First-principles data

When ZrRh [Pnma] is calculated with hybrid DFT (HSE06), the volume is 17.9 Å³/atom. In experiments on it, the volume is 19.66 Å³/atom (diffraction).

When HfGe2TiO8 [Imm2] is calculated with DFT (r2SCAN), the energy of formation is -2.60 eV/atom.

We ran hybrid DFT (HSE06) on KMg4Sb3 [R-3m] (biaxial ε_∥ = +3%, (0001) plane) and found that its lowest optical phonon at the zone centre (negative if imaginary) is 48.09 cm⁻¹.

When TiNi2Ge [P63/mmc] (on the lattice of ZrNi2Ge) is calculated with DFT (PBEsol), the resistivity from phonons at 300 K (in the basal plane) is 39.92 μΩ cm, the resistivity from phonons at 300 K (along c) is 147.9 μΩ cm, the electron-phonon coupling constant λ is 0.489 and the electrons' mean free path at 300 K is 3.936 nm.

We ran r2SCAN-L on AcLaTl2Se2S2 [P2/m] and found that its volume is 31.9 Å³/atom.

We ran hybrid DFT (HSE06) on LaPt4Al3 [R-3m] (+1.5% biaxial strain in the (11-20) plane) and found that its computed band gap is 0.00 eV.

We ran DFT (r2SCAN) on silver aluminium diselenide [P3m1] (remark: without LO-TO splitting) and found that its top optical phonon is 363 cm-1.

When MgLaPd2Ge [I-4m2] is calculated with DFT (PBEsol), the volume is 19.9 Å³/atom.

When Be4S3O [P-43m] is calculated with DFT (PBEsol) (remark: without LO-TO splitting), the top optical phonon is 703 cm-1.

We ran hybrid DFT (HSE06) on Cu3AlS4 [I-42m] (+0.75% uniaxial strain along [001]) and found that its computed band gap is 0.00 eV.

We ran DFT (PBEsol) on La2Pt3Si [Pmm2] and found that its volume is 21.6 Å³/atom.

We ran DFT (r2SCAN) on ordered Sn0.5Ge0.5 [F-43m] (at a pressure of 2 GPa) and found that its density of states within about 0.2 eV of the Fermi level is 0.009 states/eV per atom.